Ag$_{3}$In (Cmmm, #65), neutral Ag vacancy (V$_\text{Ag}$) (site 1 of 2), under +0.5% of biaxial strain in the (110) plane, 32-atom cell, In-rich by DFT (PBEsol) => formation energy 0.63 eV
α-silicon nitride (P31c, #159), C dopant on a N site (C$_\text{N}$) (site 4 of 4), 1 in 16 by HSE06@PBE => calculated widest gap near the Fermi level 3.115 eV, calculated gap between filled and empty levels 2.553 eV, net spin moment of the cell 1 μB, largest spin moment on one atom 0.231 μB; vs measured: undoped Si3N4 (P31c): optical gap 5.6 eV (powder, diffuse reflectance edge)
PtNiTe$_{2}$ (R3m, #160) by MACE-MPA-0 (machine-learned potential) => elastic constant C44 9.60 GPa, Poisson's ratio (Hill average) 0.383, longitudinal speed of sound in a polycrystal 2.423 km/s, transverse speed of sound in a polycrystal 1.056 km/s, elastic Debye temperature 125.9 K
wurtzite mercuric telluride(10$\bar{1}$0) slab (P6$_{3}$mc, #186), 8.0 Å film by HSE03 => calculated band gap 1.13 eV; vs measured: bulk HgTe (F-43m): band gap 0 eV (a semimetal, at an unstated temperature)
CdMgZn$_{2}$S$_{4}$ (P3m1, #156), neutral Mg vacancy (V$_\text{Mg}$), 32-atom cell, from the pure elements by MACE-MPA-0 (machine-learned potential) => formation energy 4.92 eV
InGa$_{2}$As$_{3}$(010) slab (Imm2, #44), 6.2 Å film by DFT (PBEsol) => ionization energy 4.95 eV
tetragonal yttrium oxychloride(100) slab (P4/nmm, #129), 7.8 Å film by DFT (PBEsol) => calculated smallest direct gap 4.901 eV
beta-gallium(II) selenide, atomically thin sheet, 3 layers by PBE0@PBE => calculated smallest direct gap 2.716 eV; vs measured: bulk GaSe (P63/mmc): smallest direct gap 1.97 eV (powder, diffuse reflectance)
ZnSiO$_{3}$ (zinc metasilicate) (C2/m, #12) by DFT-LDA => electron effective mass 0.33 electron masses
Zn$_{6}$S$_{5}$Se (Cm, #8), P dopant on a S site (P$_\text{S}$) (site 1 of 5), 1 in 10 by DFT (PBE) (remark: doubtful) => net spin moment of the cell 0.187 μB, largest spin moment on one atom 0.035 μB
AuCuSn2 (P-3m1) by DFT (PBE) => density of states within about 0.2 eV of the Fermi level 0.343 states/eV per atom, mean Fermi velocity 11.22 10⁵ m/s
wurtzite aluminum antimonide (P6$_{3}$mc, #186) by PET-OMat-S (machine-learned potential) => volume 30.2 Å³ per atom; vs measured: AlSb (F-43m): volume 28.86 Å³/atom (diffraction)
ilmenite sodium antimonate(11$\bar{2}$0) slab, 10.7 Å film by rSCAN => electron affinity 4.74 eV
wurtzite InN (P63mc) by DFT (PBE) => lattice constant a 3.575 Å, lattice constant c 5.778 Å, density 6.691 g/cm³, mean distance to the nearest neighbour 2.179 Å, mean distance from In to its 4 nearest neighbours 2.182 Å; vs measured: a = 3.533, c = 5.693 Å (hexagonal), density 6.916 g/cm³ (wurtzite, X-ray density)
WSSe (R3m, #160), atomically thin sheet, 2 layers by DFT (r2SCAN) (remark: doubtful) => electron affinity 3.34 eV
GeC$_{3}$O$_{8}$ (C2, #5), B dopant on a C site (B$_\text{C}$) (site 2 of 2), 1 in 6 by DFT-LDA (remark: doubtful: it includes the strain energy of another functional's geometry) => substitution energy -2.67 eV
rutile GeO2 (P42/mnm), (100) surface, 4.5 Å film by HSE06@PBE => calculated smallest direct gap 4.230 eV; vs measured: bulk GeO2 (rutile, P42/mnm): band gap 4.68 eV
MgCdZn$_{6}$O$_{8}$ (Cm, #8) by PBE+D3 (remark: doubtful: it includes the strain energy of another functional's geometry) => energy of mixing from CdZn3O4 and MgZn3O4 in the Cm structure 4.970 meV/atom
ordered Ga$_{0.25}$Al$_{0.75}$N (P$\bar{4}$3m, #215), neutral Al vacancy (V$_\text{Al}$), 32-atom cell, from the pure elements by DFT (PBEsol) => formation energy 9.40 eV
YTh$_{3}$(111) slab (Pm$\bar{3}$m, #221), 5.7 Å film by r2SCAN+D3(BJ) => surface energy 1.18 J/m²
Sb$_{3}$As (R3m, #160) by PET-OMat-S (machine-learned potential) (remark: doubtful: the cell and its end members may not have kept one structure) => energy of mixing from Sb and As in the R-3m structure 10.96 meV/atom
LaPd$_{2}$Sb$_{2}$ (P4/nmm, #129) by DFT (PBEsol) => density of states within about 0.4 eV of the Fermi level 0.394 states/eV per atom
A15 trichromium silicide by DFT (r2SCAN) => lattice constant a 4.472 Å; vs measured: a = 4.555 Å (A15)
rhombohedral bismuth(III) telluride, atomically thin sheet, 2 layers by PBE+D3(BJ) => electron affinity 4.42 eV; vs measured: Bi2Te3 (R-3m): electron affinity 5.2 eV